B2 MnZn (Pm-3m)
functional: r2SCAN
remark: not the ground state; doubtful
average volume per atom: 14.5 Å3/atom
experiment: volume = 14.47 Å³/atom (diffraction)

monoclinic ordered SrHf0.5Ti0.5N2 (C2/m, No. 12)
functional: SevenNet-l3i5 (machine-learned potential)
average volume per atom: 13.9 Å3/atom

Cd3Sb2 (Pn-3m)
functional: PBEsol
average volume per atom: 30.2 Å3/atom

infinite-layer CaFeO2 (P4/mmm, No. 123)
functional: WC
average volume per atom: 11.5 Å3/atom
experiment: volume = 12.69 Å³/atom (diffraction)

Ga2B3N4As (Imm2)
functional: r2SCAN
average volume per atom: 9.5 Å3/atom

monoclinic ordered InAl0.5Ga0.5MgO4 (Pm, No. 6), under uniaxial strain of +1% in the [001] direction
functional: SevenNet-l3i5 (machine-learned potential)
average volume per atom: 11.9 Å3/atom

cubic intermetallic PdFe (Pm-3m, No. 221)
functional: PBEsol
remark: not the ground state
average volume per atom: 13.5 Å3/atom

rhombohedral intermetallic Nb2Co3Ag (R-3m, No. 166), under uniaxial strain of -0.5% in the [1-100] direction
functional: PBE
average volume per atom: 14.2 Å3/atom